{"formula": "tetragonal UAsS", "sg": "#129", "experimental value": "ordered moment 1.2 μB (ZrSiS type, for U)", "xc": "r2SCAN meta-GGA", "D(E) averaged from about 0.2 eV below to about 0.2 eV above EF [states/eV per atom]": 0.621, "electron spin polarization in an energy window around EF [%]": 73.16, "max. atomic spin moment ms [Bohr magnetons]": 2.392}
{"formula": "Y3Ru2Sn", "sg": "P4/mmm", "xc": "HSE12s+SOC", "D(E) averaged from about 0.2 eV below to about 0.2 eV above EF [states/eV per atom]": 0.355}
{"formula": "tetragonal TiRh", "sg": "#123", "case": "+2% biaxial strain in the (001) plane, other dimensions held", "xc": "r2SCAN+rVV10", "D(E) averaged from about 0.2 eV below to about 0.2 eV above EF [states/eV per atom]": 1.228, "Fermi-surface average of vF [10⁵ m/s]": 3.506, "strain-induced change in total energy [meV per atom]": 15.00, "average in-plane stress (σxx + σyy)/2 (tensile > 0) [GPa]": 8.009}
{"formula": "LaFeSi3", "sg": "I4mm", "case": "-4.5% uniaxial strain along [110], other dimensions held", "xc": "HSE06 hybrid DFT", "D(E) averaged from about 0.2 eV below to about 0.2 eV above EF [states/eV per atom]": 0.309}
{"formula": "trigonal AlIn₂N₂P", "sg": "#156", "case": "+2.25% shear strain between [11-20] and [1-100]", "xc": "GGA-PBEsol", "D(E) averaged from about 0.2 eV below to about 0.2 eV above EF [states/eV per atom]": 0.124, "strain-induced change in total energy [meV per atom]": 1.133, "shear component of the stress tensor [GPa]": 0.950}
{"formula": "Ti5Si", "sg": "Cmmm", "case": "at 5 GPa", "xc": "GGA-PBEsol", "remark": "doubtful: it relaxed to a cell whose proportions differ from the given one's by over 8%", "D(E) averaged from about 0.2 eV below to about 0.2 eV above EF [states/eV per atom]": 1.285}
{"formula": "AlB2-type molybdenum diboride", "case": "-3% biaxial strain in the (11-20) plane", "xc": "GGA-PBEsol", "D(E) averaged from about 0.2 eV below to about 0.2 eV above EF [states/eV per atom]": 0.451, "Fermi-surface average of vF [10⁵ m/s]": 6.935, "strain-induced change in total energy [meV per atom]": 32.96, "average in-plane stress (σxx + σyy)/2 (tensile > 0) [GPa]": -20.76}
{"formula": "Bi4Sb3Se", "sg": "Pm", "case": "on the lattice of Bi4As3Se", "xc": "PBEsol+D3(BJ)", "D(E) averaged from about 0.2 eV below to about 0.2 eV above EF [states/eV per atom]": 0.434}
{"formula": "orthorhombic Mg₄La₂PtZn", "sg": "#38", "xc": "WC", "D(E) averaged from about 0.2 eV below to about 0.2 eV above EF [states/eV per atom]": 0.643}
{"formula": "delafossite PtCoO₂", "case": "+2.25% shear strain between [1-100] and [0001]", "xc": "HSE06 hybrid DFT", "D(E) averaged from about 0.2 eV below to about 0.2 eV above EF [states/eV per atom]": 0.063, "strain-induced change in total energy [meV per atom]": 1.459, "shear component of the stress tensor [GPa]": 2.044}
{"formula": "AlB2-type chromium diboride", "case": "+3% biaxial strain in the (0001) plane, other dimensions held", "experimental value": "unstrained CrB2 (hexagonal C32 (AlB2-type), P6/mmm): ordered moment 0.5 μB (single crystal, for Cr, neutron scattering)", "xc": "LDA (VWN)", "D(E) averaged from about 0.2 eV below to about 0.2 eV above EF [states/eV per atom]": 0.947, "Fermi-surface average of vF [10⁵ m/s]": 2.513, "electron spin polarization in an energy window around EF [%]": 51.56, "max. atomic spin moment ms [Bohr magnetons]": 0.484}
{"formula": "trigonal TaZr₂Se₄Te₂", "sg": "#156", "xc": "SCAN+rVV10", "D(E) averaged from about 0.2 eV below to about 0.2 eV above EF [states/eV per atom]": 0.513}
{"formula": "tetragonal In₃GaAs₃P", "sg": "#123", "case": "-1.2% biaxial strain in the (001) plane", "xc": "r2SCAN meta-GGA", "D(E) averaged from about 0.2 eV below to about 0.2 eV above EF [states/eV per atom]": 0.505, "strain-induced change in total energy [meV per atom]": 3.477, "average in-plane stress (σxx + σyy)/2 (tensile > 0) [GPa]": -2.129}
{"formula": "trigonal ZrTaSTe₃", "sg": "#156", "xc": "HSE06+D3(BJ)", "D(E) averaged from about 0.2 eV below to about 0.2 eV above EF [states/eV per atom]": 0.492, "GH [GPa]": 33.11, "polycrystalline Young's modulus (Hill) [GPa]": 80.25, "second-order elastic constant C11 [GPa]": 106.3, "second-order elastic constant C12 [GPa]": 24.75, "second-order elastic constant C13 [GPa]": 22.44}
{"formula": "monoclinic ZnHg₄Se₂Te₃", "sg": "#12", "xc": "PBEsol+D3(BJ)", "D(E) averaged from about 0.2 eV below to about 0.2 eV above EF [states/eV per atom]": 0.472}
{"formula": "tetragonal WIr₂Co", "sg": "#139", "xc": "rVV10+SOC", "D(E) averaged from about 0.2 eV below to about 0.2 eV above EF [states/eV per atom]": 0.799, "max. atomic spin moment ms [Bohr magnetons]": 1.145, "max. abs. orbital moment on a single atom [Bohr magnetons]": 0.084}
{"formula": "orthorhombic CaIrIn₂", "sg": "#63", "xc": "OFR2", "D(E) averaged from about 0.2 eV below to about 0.2 eV above EF [states/eV per atom]": 0.461}
{"formula": "tetragonal LaRu₂AsP", "sg": "#107", "xc": "HSE06 hybrid DFT", "D(E) averaged from about 0.2 eV below to about 0.2 eV above EF [states/eV per atom]": 0.349}
{"formula": "cubic MgRuIrSn", "sg": "#216", "xc": "MS-B86bl", "D(E) averaged from about 0.2 eV below to about 0.2 eV above EF [states/eV per atom]": 0.339, "Fermi-surface average of vF [10⁵ m/s]": 7.589}
{"formula": "trigonal CaMgCd₂Al₂", "sg": "#164", "xc": "HSE06 hybrid DFT", "D(E) averaged from about 0.2 eV below to about 0.2 eV above EF [states/eV per atom]": 0.295}
{"formula": "rhombohedral Pt₂Cu₂Ga", "sg": "#166", "xc": "WC", "D(E) averaged from about 0.2 eV below to about 0.2 eV above EF [states/eV per atom]": 0.555}
{"formula": "Hf2VS2Se4", "sg": "P-3m1", "xc": "DFT-LDA", "D(E) averaged from about 0.2 eV below to about 0.2 eV above EF [states/eV per atom]": 0.264, "electron spin polarization in an energy window around EF [%]": 65.14, "max. atomic spin moment ms [Bohr magnetons]": 1.125}
{"formula": "tetragonal TiNi₂In", "sg": "#123", "xc": "DFT-LDA", "D(E) averaged from about 0.2 eV below to about 0.2 eV above EF [states/eV per atom]": 0.575, "Fermi-surface average of vF [10⁵ m/s]": 3.381}
{"formula": "tetragonal Nb₃Si₂", "sg": "#127", "xc": "rev-vdW-DF2+U", "D(E) averaged from about 0.2 eV below to about 0.2 eV above EF [states/eV per atom]": 0.708}